First-principles data

formula & space group & case & functional & remark & cell volume per atom [A^3/atom] & lab value \\
\hline
Cd5Se2Te3 & I-4m2 & - & PBEsol & - & 31.7 & - \\
cubic ordered AlSb₀.₂₅P₀.₇₅ & P-43m & -1% uniaxial strain parallel to [001] & PBEsol & - & 22.4 & - \\
Pb2ZrNbO6 & R3m & - & PBEsol & - & 13.8 & - \\
C & Fd-3m & +1% biaxial strain in the (111) plane & non-SCC DFTB (tight binding) & - & 5.8 & unstrained C (Fd-3m): volume 5.67 Å³/atom (diffraction) \\
rhombohedral FeIr₃Sn₄ & R3 & +2.4% isotropic strain within the (0001) plane & MACE-MPA-0 (machine-learned potential) & not the ground state & 17.6 & - \\
monoclinic CdSbS₃ & C2/m & - & optB88-vdW & - & 25.0 & - \\
orthorhombic PdCoGeSi & Pmn2₁ & - & PET-OMat-S (machine-learned potential) & - & 14.1 & - \\
rhombohedral BaAl₂TiO₆ & R32 & - & PBE & - & 11.2 & - \\
rhombohedral ordered CdSe₀.₅Te₀.₅ & R3m & -2% isotropic strain within the (0001) plane & PBEsol & - & 30.5 & - \\
marcasite iron disulfide & Pnnm & - & MACE-MPA-0 (machine-learned potential) & - & 13.3 & volume 13.61 Å³/atom (diffraction) \\
hexagonal ordered Ge₁.₅Si₁.₅N₄ & P-6 & -1.5% isotropic strain within the (0001) plane & PET-OMAD-S (machine-learned potential) & - & 11.1 & - \\
rhombohedral CrFe₃Si₄ & R3 & - & PBEsol & - & 11.0 & - \\
Al3B3N4Sb2 & Amm2 & - & PBE+D3(BJ) & - & 13.5 & - \\
orthorhombic ordered Mo₀.₂₅W₀.₇₅S₂ & Imm2 & - & GFN1-xTB (tight binding) & - & 17.2 & - \\
orthorhombic BiSbS₃ & Pnma & - & MACE-MPA-0 (machine-learned potential) & - & 26.7 & - \\
trigonal La₂YLuO₆ & P3m1 & ordering with P3m1 symmetry, 30% of pairs unlike & PBE & - & 14.9 & - \\
Na2CoGeO4 & Pmn21 & - & PBEsol & - & 13.2 & Na2CoGeO4 (Pc): volume 13.38 Å³/atom (diffraction) \\
Ni3Cd3Se4 & Pm & - & PET-OMat-S (machine-learned potential) & - & 21.9 & - \\
Pt2Ge & P63/mmc & at 4.5 GPa & SevenNet-0 (machine-learned potential) & doubtful: it relaxed to a cell whose proportions differ from the given one's by over 8% & 15.4 & - \\
H2CoO2 & P-3m1 & - & r²SCAN+rVV10 & - & 7.6 & - \\
cubic GdCo₁₂Cu & Fm-3c & - & PBE+U & - & 12.6 & - \\
hexagonal MoAl₅ & P6₃22 & - & PBEsol & - & 15.1 & volume 15.43 Å³/atom (diffraction) \\
monoclinic PtNiGeSi & P2₁ & +2% isotropic strain within the (100) plane & PBEsol & - & 14.0 & - \\
cubic ZnCo₂Se₄ & Fd-3m & - & MACE-MPA-0 (machine-learned potential) & - & 19.1 & - \\